First-principles data

cubic MoOSe [P213] by GGA-PBEsol → atomic volume 14.3 Å^3/atom
cubic GeSe by GGA-PBE → atomic volume 22.7 Å^3/atom [measured: GeSe (Pnma): volume = 22.91 Å³/atom (diffraction)]
orthorhombic SrLuCuS3 [Cmcm] by MACE-MPA-0 (machine-learned potential) → atomic volume 21.1 Å^3/atom [measured: volume = 21.15 Å³/atom (298 K, diffraction)]
tetragonal GeSn2N4 [I-42d], P = 4 GPa by PET-OMat-S (machine-learned potential) → atomic volume 13.4 Å^3/atom